First-principles data

MACE-MPA-0 (machine-learned potential) run on GeTeO4 [Cmmm] finished: Hill-averaged shear modulus GH = 60.08 GPa, Hill-averaged Young's modulus = 160.6 GPa, Voigt-Reuss-Hill Poisson ratio ν_VRH = 0.337, longitudinal acoustic velocity (polycrystalline average) = 6.392 km/s, polycrystalline transverse sound velocity = 3.174 km/s, Debye temperature ΘD from the average sound velocity = 459.9 K
rigid-ion Morse (force field) run on rhombohedral stannic oxide (SnO2) [R32] finished: lowest optical phonon frequency at Γ (imaginary shown as negative) = 56.57 cm⁻¹
HSE06@PBE run on tetragonal BaPbSn2O6 [P4_2/mcm] finished: calculated E_gap = 2.25 eV
PBE+D3(BJ) run on α-sodium disulfide finished: me* = 0.38 m0
GGA-PBEsol run on tetragonal Fe12Pt3Pd [I4/mmm], ε_[001] = -1%, uniaxial finished: mean ε_trans = 0.456 %
GGA-PBE run on tetragonal LaYN2 [P4/mmm] finished: atomic volume = 16.8 Å³/atom
GGA-PBE run on trigonal Cu2InAlO4 [P-3m1], ε_[1-100] = +2.4%, uniaxial finished: atomic volume = 12.3 Å³/atom
PET-OMat-S (machine-learned potential) run on tetragonal K2Ag2SeTe [P4mm], +2% equibiaxial strain in (001) finished: atomic volume = 29.7 Å³/atom
DFT-LDA run on PtNF [P3m1], at 2 GPa finished: calculated min. direct gap = 1.415 eV
GGA-PBEsol run on Heusler Ni2MnIn finished: magnetization M = 1.07 Bohr magnetons per atom; vs experiment: saturation moment per atom 1.1 μB (powder, ground-state spontaneous magnetisation)
DFT-LDA run on orthorhombic NbW [Cmmm] finished: lowest optical phonon frequency at Γ (imaginary shown as negative) = 172.6 cm⁻¹
GGA-PBEsol run on CuAu-I-type Ga2AsSb, cell parameters taken from Al2AsSb finished: average nearest-neighbor distance = 2.534 angstrom, average distance from the Ga site to its 4 nearest neighbors = 2.563 angstrom